Compound, Space group, Case, Functional, Remark, Result, measured
ScIrCoGe, F-43m, at 20 GPa, optB88-vdW, -, DOS within ~0.2 eV of EF 0.333 states/eV per atom; avg. Fermi velocity vF 4.193 10⁵ m/s; spin polarization around the Fermi energy 75.82 %; highest spin moment of any atom 0.885 μ_B, -
Ta2NbN3, "P-6, #174", "(0001) plane strained biaxially by +1.5%, remaining dimensions unchanged", LAK, -, calculated bandgap energy 0.00 eV, -
CuNi5Al2, "I4/mmm, #139", -, r2SCAN meta-GGA, -, calculated bandgap energy 0.00 eV, -
Mn3PtNi2, "Pmma, #51", -, rSCAN, -, magnetic moment per atom 2.27 μB/atom, -
C49 ZrSi2, -, -, r2SCAN meta-GGA, -, volume per atom 16.8 Å³/atom, volume 16.79 Å³/atom (diffraction)
TiTe3, "P2_1/m, #11", "ε = +3% along [100], all other strain components zero", optB88-vdW, -, DOS within ~0.2 eV of EF 0.368 states/eV per atom, -
Ta4CrW3N4, "I4mm, #107", -1.5% isotropic strain within the (001) plane, DFT (PBEsol), -, volume per atom 11.7 Å³/atom, -
V7Cr6, R-3m, +1.5% biaxial strain in the (0001) plane, r2SCAN meta-GGA, "doubtful: the average over energy may be far from the value at the Fermi level itself, and can even change the other way", DOS within ~0.4 eV of EF 0.926 states/eV per atom, -